Calculations on SrCd2P2 (space group P-3m1) with HSE06@PBE yield a calculated energy gap of 1.4 eV. Experimentally, it has a band gap of 1.29 eV (a direct gap, at 298 K, by photoluminescence, on a powder). Calculations on the (111) surface of Au (space group Im-3m) (12.4 Å film) with DFT-LDA yield a DOS within ~0.2 eV of EF of 0.258 states/eV per atom. With DFT (PBE), we obtain for a Zr-for-Lu substitution (Zr_Lu) in B2 LuAu (space group No. 221) (x_Zr = 6.25%) a length of lattice vector a of 3.531 angstrom, an average of the 8 shortest interatomic distances from the doping site of 2.975 angstrom and a relative change in volume per atom of -0.619 %. Calculations on an Al-for-Si substitution (Al_Si) in hafnium orthosilicate (space group No. 216) (substitution level 1/4) with DFT (PBEsol) yield a length of lattice vector a of 8.319 angstrom, an average of the 4 shortest interatomic distances from the doping site of 1.753 angstrom and a relative change in volume per atom of 2.658 %. With DFT (PBE), we obtain for TiHfCN (space group No. 123) a bulk modulus of 258 GPa. With PET-OMat-S (machine-learned potential), we obtain for Sn substituting for Al in AlNbO4 (space group Pbcn) (1 in 8) a ΔE_sub of 4.1 eV. With MACE-MPA-0 (machine-learned potential), we obtain for a neutral Mg vacancy (3-fold site) in Li2Mg2BiAs (space group Pmm2) (36-atom cell, from the pure elements) an E_f of 1.1 eV. Calculations on an isolated sheet of molybdenum(IV) sulfide with DFT (PBEsol) yield an E_vac − E_VBM of 6.0 eV. Calculations on Pt2Bi3Sb (space group No. 148) with r2SCAN meta-GGA (remark: doubtful: it includes the strain energy of another functional's geometry) yield a ΔEf of -0.3 eV/atom. Calculations on the (100) face of Sr2ZrTiO6 (space group No. 87) (11.4 Å slab) with DFT (PBEsol) (remark: doubtful: it includes the strain energy of another functional's geometry) yield a specific surface energy of 1.2 J/m^2. With DFT (PBE), we obtain for the (100) face of Sc2Ni2Sn (space group No. 127) (7.1 Å slab) a mean NN distance of 2.581 angstrom, a film thickness t from the outermost nuclear positions of 5.594 angstrom and a shortest interatomic distance of 2.486 angstrom. Calculations on ThFe4Al8 (space group No. 12) with r2SCAN meta-GGA yield a DOS within ~0.4 eV of EF of 0.512 states/eV per atom, a spin polarization near EF of -36.00 % and a maximum spin magnetic moment on a single atom of 2.013 μB. Measurements on ThFe4Al8 (I4/mmm) find an ordered moment of 1 μB (powder, for Fe, 1.5 K, neutron diffraction). Calculations on the (100) face of KLaTi2O6 (space group No. 121) (8.2 Å slab) with DFT (PBEsol) yield an electron affinity (EA) of 3.8 eV. With r2SCAN meta-GGA, we obtain for the (111) surface of L12 MnPt3 (space group Pm-3m) (20.1 Å film) a magnetization M of 1.2 μB/atom. Calculations on an isolated sheet of palladium thiophosphate (space group No. 164) (1 monolayer) with r2SCAN meta-GGA yield an electron affinity (EA) of 4.6 eV. With vdW-DF, we obtain for a neutral Ge interstitial (Ge_i) in Mo2SiGe3 (space group No. 26) (24-atom host supercell, chemical potentials taken from the elemental phases) (remark: doubtful: it includes the strain energy of another functional's geometry) an E_f of 7.6 eV.